DFT results

formula  space group  system  functional  remark  result  measured
ZrCS  #12  -1% biaxial strain in the (001) plane  DFT (PBE)  -  distance from zirconium to the furthest atom in its first coordination sphere 2.725 Å; out-of-plane strain normal to (001) 0.688 %  -
B20 MnSi  P213  -  optB88-vdW  doubtful: it includes the strain energy of another functional's geometry  E$_{form}$ -0.4 eV atom⁻¹  formation enthalpy = -60.7 kJ/mol (298 K)
Sn$_2$Cu$_3$Ni$_3$  #6  -  DFT (r2SCAN)  -  minimum first-shell distance around Cu 2.527 Å; distance from copper to the furthest atom in its first coordination sphere 2.842 Å  -
YInGa2O6  P-3m1  -3% biaxial strain in the (0001) plane  DFT (PBEsol)  -  lattice parameter a 3.313 Å; unit cell dimension c 12.20 Å; calculated density 6.292 g/cm^3; mean nearest-neighbour (NN) spacing 1.989 Å; minimum first-shell distance around Ga 1.913 Å; distance from gallium to the furthest atom in its first coordination sphere 1.966 Å  -
MnS  #225  -  BLYP  not the ground state  net magnetization 2.4 μB per atom  -
InNaSe$_2$  #166  -  DFT (PBEsol)  -  lowest zone-center optical phonon frequency (negative if imaginary) 93.54 cm-1  -
AlWMo2  P2/m  -1.6% biaxial strain in the (100) plane  DFT (r2SCAN)  -  cell volume per atom 15 A^3/atom  -
L12 Ir$_3$Ta  -  -  DFT (PBE)  -  lowest zone-center optical phonon frequency (negative if imaginary) 123.8 cm-1  -
FeMg$_6$LiO$_8$  #123  -  MACE-MPA-0 (machine-learned potential)  -  cell volume per atom 10 A^3/atom  -
β-V$_2$Zn$_2$O$_7$  -  -3.6% uniaxial strain along [100], other dimensions held  GW (G0W0@PBE)  -  calculated E$_g$ (direct) 3.762 eV  -
MoHfCN  #156  -  DFT-LDA  -  DOS within ~0.2 eV of E$_F$ 0.336 states/eV per atom; Fermi velocity averaged over the Fermi surface 3.690 10⁵ m/s  -
Sn$_2$SSe$_3$  #164  +1% biaxial strain in the (0001) plane  r²SCAN+D3(BJ)  -  hole eff. mass (directional harmonic avg.) 0.872 m₀; strain energy 2.097 meV per atom; average in-plane stress (tensile positive) 1.326 GPa  -
cubic Sc2O3  Ia-3  -  DFT (PBEsol)  -  cell volume per atom 12 A^3/atom  volume = 11.96 Å³/atom (diffraction)
orthorhombic SnF$_2$  -  -  DFT (PBEsol)  -  calculated E$_g$ (direct) 3.689 eV  -
Sc2YAlN4  P4/mmm  -  PET-OMAD-S (machine-learned potential)  -  E$_{form}$ -1.7 eV atom⁻¹  -
Co$_2$FeMn  #99  -  DFT (r2SCAN)  -  net magnetization 2.3 μB per atom  -
Sr$_2$K$_5$Sb$_3$  #139  -  DFT-LDA  -  hole eff. mass (directional harmonic avg.) 0.513 m₀  -
SnSi5Ge6  Pmm2  -  SevenNet-0 (machine-learned potential)  -  E$_{form}$ 0.0 eV atom⁻¹  -
Sc$_5$YN$_6$  #164  -1.2% biaxial strain in the (0001) plane  DFT (PBEsol)  -  out-of-plane strain normal to (0001) 0.562 %  -
Nd2FeO4  I4/mmm, No. 139  -  DFT (PBE)  -  net magnetization 1.4 μB per atom  -
SrGeTeSe$_6$  #149  -  DFT (r2SCAN)  -  cell volume per atom 29 A^3/atom  -
ScAuGe  F-43m  -  PET-MAD-S 1.6 (machine-learned potential)  -  B$_0$ 100 GPa  -
CdZnTe2  P3m1  -  PET-OMAD-S (machine-learned potential)  -  G$_{VRH}$ 17.28 GPa; modulus of elasticity (Hill average) 45.71 GPa; second-order elastic constant C$_{11}$ 64.64 GPa; second-order elastic constant C$_{12}$ 33.47 GPa; second-order elastic constant C$_{13}$ 26.60 GPa; second-order elastic constant C$_{33}$ 85.18 GPa  -
ZnSiN$_2$  #160  -  DFT (PBEsol)  -  lowest zone-center optical phonon frequency (negative if imaginary) 164.1 cm-1  -